Simulation summary

- Ga3NAs2 (space group Imm2): vdW-DF3-opt1 DOS near E_F (about ±0.4 eV) 0.044 states/eV per atom
- Al2IrCu3Ta2 (space group P4mm): DFT-r2SCAN formation energy -0.31 eV per atom
- AgLaO3 (space group Ama2): revPBE0 lowest optical phonon frequency at Γ (imaginary shown as negative) 100.6 cm-1
- Cr2Ti2CN (space group Imma): DFT-PBEsol formation energy -0.95 eV per atom
- Be3MgH4F4 (space group C2): PET-MAD-S 1.6 (machine-learned potential) volume 12.1 Å³/atom
- Ba3CdN2O (space group P4/mmm): DFT-PBEsol (remark: doubtful: the gap is so narrow that the bands may be inverted) direction-averaged hole mass m_h (harmonic mean) 0.532 m₀
- Mg3CdSe4 (space group Pmm2): PBEsol+D3(BJ) calculated lowest direct bandgap 1.982 eV
- alpha-elemental tin (space group Fd-3m), biaxially strained by +1.2% in the (001) plane: DFT (LDA) volume 34.3 Å³/atom [experiment: unstrained Sn (Fd-3m): volume = 34.19 Å³/atom (diffraction)]
- CuWTi2 (space group P4/mmm): DFT-PBEsol lowest optical phonon frequency at Γ (imaginary shown as negative) 143.6 cm-1, basal-plane ρ_e-ph at 300 K 27.61 micro-ohm cm, ρ_c (phonon-limited, 300 K) 26.68 micro-ohm cm, EPC constant λ 0.559, conduction-electron mean free path at 300 K 3.476 nm
- Cu3Au-type SnPt3: DFT-HSE06 formation energy -0.55 eV per atom [experiment: formation enthalpy = -200 kJ/mol (give or take 0.022, at 298 K, by direct calorimetry)]
- AlInSb2 (space group P3m1): LDA (VWN) calculated band gap E_g 0.25 eV
- lanthanum(III) oxide (space group Pnma): DFT-PBEsol mean electronic dielectric constant ε_∞ 5.186, n_∞ (orientational average) 2.277 [experiment: La2O3 (P-3m1): electronic permittivity = 4 (from refractive index squared), refractive index = 2.03 (at 589 nm, only one index listed)]
- Ruddlesden-Popper distrontium titanate (space group I4/mmm), shear strain of +4.5% between the [100] and [001] directions: DFT-PBEsol (remark: without LO-TO splitting) highest phonon wavenumber at q = 0 (without LO–TO splitting) 558 cm-1 [experiment: unstrained Sr2TiO4 (I4/mmm): highest zone-centre phonon = 578 cm⁻¹ (powder, Raman)]
- Fe2Si (space group P-3m1), -0.5% biaxial strain in the (0001) plane: DFT-PBEsol strain perpendicular to the (0001) plane 0.320 %
- PtSr2H4 (space group I4/mmm), +2% (001) biaxial strain, out-of-plane dimension fixed: DFT-PBEsol (remark: without LO-TO splitting) highest phonon wavenumber at q = 0 (without LO–TO splitting) 1994 cm-1
- TiLaN2 (space group R-3m): DFT-PBEsol (remark: without LO-TO splitting) highest phonon wavenumber at q = 0 (without LO–TO splitting) 584 cm-1
- AuBaO2 (space group P63/mmc), shear strain of +3.38% between the [0001] and [11-20] directions: DFT-r2SCAN lowest optical phonon frequency at Γ (imaginary shown as negative) 25.17 cm-1
- WV2Ge2Si4 (space group C222): DFT-HSE06 DOS near E_F (about ±0.2 eV) 0.225 states/eV per atom
- AgRhMoW (space group Pmmm): MACE-MPA-0 (machine-learned potential) Hill shear modulus 62.40 GPa, Young's modulus (Voigt–Reuss–Hill average) 172.6 GPa, VRH Poisson's ratio 0.383, longitudinal wave velocity of the polycrystalline aggregate 5.013 km s⁻¹, shear sound speed (polycrystalline) 2.183 km s⁻¹, θ_D from the mean sound velocity 294.1 K
- BiCaSbF8 (space group Cm): r²SCAN+D3(BJ) volume 14.9 Å³/atom
- AuPtCuMn (space group Pmmm): DFT-r2SCAN DOS near E_F (about ±0.4 eV) 0.230 states/eV per atom, highest Γ-point phonon frequency of the simulation cell 237.8 cm-1, maximum site-projected spin moment 4.253 Bohr magnetons
- β-trilithium antimonide, shear strain of +2.4% between the [110] and [001] directions: optPBE-vdW (remark: without LO-TO splitting) highest phonon wavenumber at q = 0 (without LO–TO splitting) 344 cm-1
- B3 magnesium selenide: SOGGA11 mean electronic dielectric constant ε_∞ 4.423, n_∞ (orientational average) 2.103, n_e − n_o 0.000 [experiment: MgSe (rock salt, Fm-3m): refractive index = 2.44 (at 589 nm); MgSe (rock-salt, Fm-3m): electronic permittivity = 5.95]
- CdCaSi (space group Cmcm): DFT-HSE06 volume 23.7 Å³/atom